First-principles data

BaMgCO3F2 (P63/m) by HSE -> calculated band-gap energy 7.78 eV
Ruddlesden-Popper Sr₂TiO₄ (I4/mmm, No. 139), under biaxial strain of +1% in the (110) plane by HSE -> calculated band-gap energy 3.53 eV [observed: Sr2TiO4 (I4/mmm): optical gap 3.46 eV (from a Tauc plot for an indirect gap, at an unstated temperature, by diffuse reflectance, on a powder)]
Al2 As1 P1 (P3m1, No. 156), under biaxial strain of +2.4% in the (0001) plane by GLLB-SC -> calculated band-gap energy 2.92 eV
O12 W1 Y6 (R-3, No. 148) by HSE -> calculated band-gap energy 4.56 eV
SO3 (P21/c), +2.25% biaxial strain in the (001) plane, other dimensions held by HSE06+D3(BJ) -> calculated band-gap energy 7.69 eV
Ga5 In1 Sb6 (R3, No. 146), under biaxial strain of +2% in the (0001) plane by HSE -> calculated band-gap energy 0.31 eV
Cl2 Hf1 I4 Rb2 (C2/m, No. 12), under uniaxial strain of +0.5% in the [100] direction by HSE -> calculated band-gap energy 3.37 eV
Hg8 S5 Te3 (P3m1, No. 156) by r²SCAN+D3(BJ) -> calculated band-gap energy 0.00 eV
Al3 Co1 Ir2 Ti3 (P-62m, No. 189) by BLYP -> calculated band-gap energy 0.00 eV
CdI2-type SiS₂ (P-3m1, No. 164), uniaxial strain ∥ [11-20]: +1%, transverse dimensions constant by r²SCAN0 -> calculated band-gap energy 3.12 eV
Ag1 Zn1 (R-3m, No. 166) by HSE -> calculated band-gap energy 0.00 eV [observed: Ag1 Zn1 (phase not stated): band gap 0 eV (metallic, no gap)]
Be1 K1 N1 (Cmce, No. 64) by LDA -> calculated band-gap energy 1.32 eV
Cu3 In1 Y2 (P4mm, No. 99), same cell size and shape as Y₂AgCu₃ by LAK -> calculated band-gap energy 0.00 eV
LiNbO3-type ZnTiO3 (R3c), -3% uniaxial strain along [0001] by TPSSh -> calculated band-gap energy 3.95 eV [observed: unstrained ZnTiO3 (R-3): band gap 3.1 eV]
Ta2Ir (I4/mcm) by HSE -> calculated band-gap energy 0.00 eV
Cu2 Mg1 S1 Se3 Sn1 (Cm, No. 8) by LDA+U -> calculated band-gap energy 0.42 eV
As1 Ca4 Cl1 S1 Se1 (I-4m2, No. 119), under uniaxial strain of -1% in the [100] direction by HSE -> calculated band-gap energy 2.24 eV
Pt4 Si1 Sn3 Ti4 (Amm2, No. 38) by GGA-PBEsol -> calculated band-gap energy 0.79 eV
Mg4 Se5 Zn1 (R3m, No. 160) by LDA -> calculated band-gap energy 1.76 eV
Al1 In6 N7 (R3m, No. 160) by B3LYP+SOC -> calculated band-gap energy 1.18 eV
O2 Sr1 (C2/c, No. 15) by BEEF-vdW -> calculated band-gap energy 3.17 eV
F6 Ge1 Sr1 (Fm-3m, No. 225), under biaxial strain of +2.4% in the (111) plane by r²SCAN -> calculated band-gap energy 7.22 eV
Al1 B2 In1 P4 (Pmm2, No. 25), pressure: 10 GPa by GW (G0W0 from HSE06) -> calculated band-gap energy 0.84 eV
Al1 Ir1 Ni1 Ti1 (F-43m, No. 216), pressure: 8 GPa by PBEsol+DMFT -> calculated band-gap energy 0.00 eV